Calculated properties

cubic Li3Sb
functional: revTPSS
calculated minimum direct band gap: 2.792 eV
lab value: Li3Sb (Fm-3m): smallest direct gap 3.1 eV (film, optical)

KSnSb in P63mc
functional: PET-OMAD-S+D3(BJ) (machine-learned potential)
lowest zone-center optical phonon frequency (negative if imaginary): 38.01 cm⁻¹
orientation-averaged phonon thermal conductivity at 300 K: 1.581 W m⁻¹ K⁻¹
κph(300 K) perpendicular to the c axis: 1.606 W m⁻¹ K⁻¹
lattice thermal conductivity parallel to c (300 K): 1.532 W m⁻¹ K⁻¹
orientation-averaged phonon thermal conductivity at 300 K for isotopically pure material: 1.591 W m⁻¹ K⁻¹

Ca3Sb2 in #164
functional: HSE06@PBE
calculated minimum direct band gap: 1.619 eV

Si4Ge3C in P-43m
functional: PBEsol
average volume per atom: 18.1 A^3/atom

NiAs-type VP
functional: PBEsol
remark: without LO-TO splitting
highest-frequency Γ mode without LO–TO splitting: 426 cm⁻¹

InP, +3% uniaxial strain along [001], other dimensions held
functional: PBE
E_strain: 6.289 meV per atom
tension-positive uniaxial stress: 2.521 GPa

HfZr2C3 in P-3m1, on the lattice of HfTa2C3
functional: PBEsol
phonon-limited basal-plane resistivity at 300 K: 9.434 uOhm cm
phonon contribution to the c-axis resistivity at 300 K: 9.279 uOhm cm
dimensionless electron–phonon coupling λel-ph: 0.138
electron mean free path at 300 K: 34.43 nm

CaCS3 in #167
functional: PBE
remark: doubtful: it includes the strain energy of another functional's geometry
formation energy: -0.61 eV/atom

chalcopyrite AgInTe2
functional: PET-OMAD-S (machine-learned potential)
elastic stiffness coefficient c44: 22.17 GPa
highest zone-center phonon frequency of the computed cell: 165.7 cm⁻¹
Poisson's ratio νH in the Hill approximation: 0.323
longitudinal sound speed in the polycrystalline material: 3.207 km s⁻¹
aggregate shear-wave velocity VS: 1.639 km s⁻¹
Debye temperature from elastic constants: 170.1 K
lab value: longitudinal speed of sound 3.125 km/s (polycrystal, 295 K, ultrasonic pulse-echo), transverse speed of sound 1.504 km/s (polycrystal, 295 K, ultrasonic pulse-echo), Debye temperature 155.9 K (extrapolated to 0 K)

antifluorite Li2Te
functional: PBE+D3(BJ)
hole effective mass (harmonic mean over directions): 0.459 mₑ

lonsdaleite (C) in #194
functional: PBEsol
elastic stiffness coefficient c33: 1337 GPa
elastic stiffness coefficient c44: 462.0 GPa
Poisson's ratio νH in the Hill approximation: 0.076
HV (empirical estimate): 80.45 GPa
longitudinal sound speed in the polycrystalline material: 18.12 km s⁻¹
aggregate shear-wave velocity VS: 12.27 km s⁻¹
lab value: C (cubic, Fd-3m): transverse speed of sound 12.304 km/s (0 K); C (diamond, Fd-3m): Poisson's ratio 0.0691 (single crystal, average over directions), Vickers hardness 10000 kgf/mm² (CVD diamond), longitudinal speed of sound 17.5 km/s

MgZnO2 in #187, -2% uniaxial strain along [1-100]
functional: PBEsol
bulk modulus K: 145 GPa

ZrTaC2 in #166
functional: PBEsol
lattice parameter a: 3.210 Å
lattice constant c: 15.82 Å
D_calc: 10.45 g/cm3
mean nearest-neighbor separation: 2.254 Å

WMoN in #160
functional: r2SCAN
phonon-limited basal-plane resistivity at 300 K: 31.10 uOhm cm
phonon contribution to the c-axis resistivity at 300 K: 46.03 uOhm cm
dimensionless electron–phonon coupling λel-ph: 0.668
electron mean free path at 300 K: 3.503 nm

Si2As2O in #36
functional: PBE+D3
electron band mass: 0.38 mₑ

CsCl-type RhAl, on the lattice of RhGa
functional: LDA
density of states N(E) averaged over approximately EF ± 0.2 eV: 0.311 states/eV per atom
average band velocity magnitude at EF: 5.247 10⁵ m/s